Simulation summary

When gupeiite (triiron silicide) is calculated with DFT-r2SCAN, the volume is 11.1 Å³ per atom. In experiments on it, the volume is 11.24 Å³/atom (diffraction).
We ran DFT-r2SCAN on Zr3Zn3C (Fd-3m) and found that its volume is 16.1 Å³ per atom.
When Ge<sub>4</sub>Mo<sub>3</sub>Y<sub>2</sub> (No. 14) is calculated with DFT-r2SCAN, the volume is 17.7 Å³ per atom.
When Ca7Ge3N2 (C2/m) is calculated with DFT-r2SCAN, the volume is 22.4 Å³ per atom.
When B<sub>4</sub>Mo<sub>3</sub>TiV<sub>2</sub> (No. 38) is calculated with DFT-r2SCAN, the volume is 10.8 Å³ per atom.
When Ag<sub>2</sub>Li<sub>2</sub>Na (No. 123) is calculated with DFT-r2SCAN, the volume is 21.5 Å³ per atom.
When Fe<sub>2</sub>La<sub>2</sub>Te<sub>5</sub> (No. 36) is calculated with DFT-r2SCAN, the volume is 28.6 Å³ per atom.
We ran DFT-r2SCAN on B<sub>2</sub>Rh<sub>5</sub>Sc<sub>2</sub>V (No. 127) and found that its volume is 13.2 Å³ per atom.
We ran DFT-r2SCAN on O<sub>5</sub>Pb<sub>2</sub>Te (No. 15) and found that its volume is 14.8 Å³ per atom. Measurements on it find a volume of 14.66 Å³/atom (diffraction).
We ran r2SCAN+rVV10 on Zr3RhO (Cmcm) and found that its volume is 16.6 Å³ per atom.
When AlGe<sub>2</sub>La (No. 164) is calculated with DFT-r2SCAN, the volume is 23.1 Å³ per atom.
When Cu<sub>2</sub>Sc (No. 139) is calculated with DFT-r2SCAN, the volume is 14.8 Å³ per atom.